Compound	Symmetry	Case	Functional	Theoretical direct band gap [eV]	observed
La$_2$Zr$_2$O$_7$	Fd$\bar{3}$m, no. 227	-	PBE+D3	3.99	-
Bi4Ge3O12	I-43d	on the r2SCAN structure	DD-r2SCANH with spin-orbit coupling	5.49	band gap = 4.1 eV (eulytite, 298 K, approximate value)
CsIO$_3$	R3m, no. 160	-	HSE06 hybrid DFT	4.56	band gap = 4.2 eV (powder)
Fe$_2$(SeO$_3$)$_3$	P6$_3$/m, no. 176	-	r2SCAN0	5.07	-
rock-salt SmTe	Fm$\bar{3}$m, no. 225	4f states included as valence states, at the r2SCAN+U-optimized geometry	PBE0	1.76	band gap = 0.63 eV (cubic, 4f-5d transition)
LuCd$_4$O(BO$_3$)$_3$	Cm, no. 8	-	r2SCAN+rVV10	2.77	-
pyrochlore Y$_2$Ti$_2$O$_7$	-	based on the r2SCAN crystal structure	r2SCAN0	5.59	-
Cu$_3$CdTi$_4$O$_{12}$	Im$\bar{3}$, no. 204	-	revPBE	0.64	-
NaBaP$_3$O$_9$	P2$_1$2$_1$2$_1$, no. 19	based on the r2SCAN crystal structure	G0W0@r2SCAN	9.26	-
schafarzikite (FeSb$_2$O$_4$)	-	-	revPBE	0.45	-
BaCuSeF	P4/nmm, no. 129	-	PBE0	3.30	band gap = 3.0 eV (298 K, bulk sample, undoped)
2MC-Sb$_5$O$_7$I	-	geometry from r2SCAN plus rVV10 nonlocal correlation	G0W0@r2SCAN, plus r2SCAN's shift by spin-orbit coupling	4.11	optical gap = 3.3 eV (2MC, single crystal, 298 K, optical absorption edge)
antifluorite Na$_2$Te	-	-	MS2	2.69	-
KSb$_5$S$_8$	Pc, no. 7	-	r2SCAN+D4	1.84	optical gap = 1.82 eV (crystalline)
alamosite (PbSiO$_3$)	-	-	MS2	3.21	-
matlockite-type LaOCl	-	-	r2SCANh	5.48	-
1T-ZrSe$_2$	-	geometry from r2SCAN plus rVV10 nonlocal correlation	DD-RSH-CAM with spin-orbit coupling	1.69	smallest direct gap = 1.61 eV
α-Bi$_2$Mo$_3$O$_{12}$	-	-	PBE0	4.73	band gap = 2.88 eV
CsMnBr$_3$	P6$_3$/mmc, no. 194	-	MS2	2.99	-
FeSi-type OsSi	P213	-	vdW-DF-cx	0.55	band gap = 0.34 eV (cubic FeSi type, 300 K)
cubic Zr$_3$N$_4$	-	based on the r2SCAN crystal structure	G0W0@r2SCAN	1.47	band gap = 1.6 eV (cubic (c-Zr3N4))
Cd$_4$As$_2$I$_3$	Pa$\bar{3}$, no. 205	geometry from r2SCAN plus rVV10 nonlocal correlation	PBEsol-1/2	1.94	-
chalcopyrite AgAlSe2	I-42d	-	HSEsol	2.24	band gap = 2.7 eV (powder, diffuse reflectance)
CdI2-type GeI$_2$	P$\bar{3}$m1, no. 164	geometry from r2SCAN plus rVV10 nonlocal correlation	G0W0@r2SCAN	2.90	band gap = 2.59 eV (optical measurement)
Cs$_3$Sb$_2$Br$_9$	P$\bar{3}$m1, no. 164	geometry from r2SCAN plus rVV10 nonlocal correlation	PBE0	3.02	optical gap = 2.66 eV (powder, exciton absorption peak)
geversite (PtSb$_2$)	-	-	HSEsol	0.36	smallest direct gap = 0.4 eV
Pb2O3	P21/c	on the r2SCAN structure	HSE06 hybrid DFT	2.17	-
Eu$_3$Sb$_4$S$_9$	Pnma, no. 62	-	HSE06+D3	0.72	-
zinc-blende GaN	F-43m	-	HSE06+D3	3.17	band gap = 3.23 eV (cubic, 300 K)
BaSO$_4$	Pnma, no. 62	-	MS2	6.85	-
Pb$_3$BiV$_3$O$_{12}$	Cc, no. 9	-	r2SCAN+rVV10, corrected for spin-orbit coupling	2.74	-
BaPd(IO$_3$)$_4$	P1, no. 1	-	r2SCAN0	5.06	band gap = 1.97 eV (UV-vis diffuse reflectance)